DFT results

Compound & Space group & Case & Functional & Remark & Result & measured \\
\hline
BaAg3Sb2 & C2/m & (110) surface, 4.4 Å film & r2SCAN & - & average nearest-neighbor distance 2.858 Å; extent of the slab's atomic coordinates along the surface normal 2.885 Å; minimum atomic pair distance r_min 2.727 Å & - \\
CuAlCl4 & I-4 & Zn on the Cu site, 20% Zn & DD-r2SCANH & doubtful & theoretical maximum bandgap in the neighbourhood of the Fermi energy 3.378 eV & undoped CuAlCl4 (P-42c): optical gap 4.3 eV (powder, diffuse reflectance edge) \\
Zr3Mn3Ge2Si & P-62m & - & r2SCAN & doubtful & lowest optical phonon frequency at Γ (imaginary shown as negative) 133.5 cm-1 & - \\
Nb3WSe8 & - & neutral antisite W on the Nb sublattice (site 3 of 3) in a sheet, 36-atom cell, from the pure elements & TM & doubtful: it includes the strain energy of another functional's geometry & E_form 1.1 eV & - \\